We ran RPBE on rutile TiO2 (P4_2/mnm) and found that its volume per atom is 10.9 A^3/atom. Measurements on it find a volume of 10.41 Å³/atom (diffraction).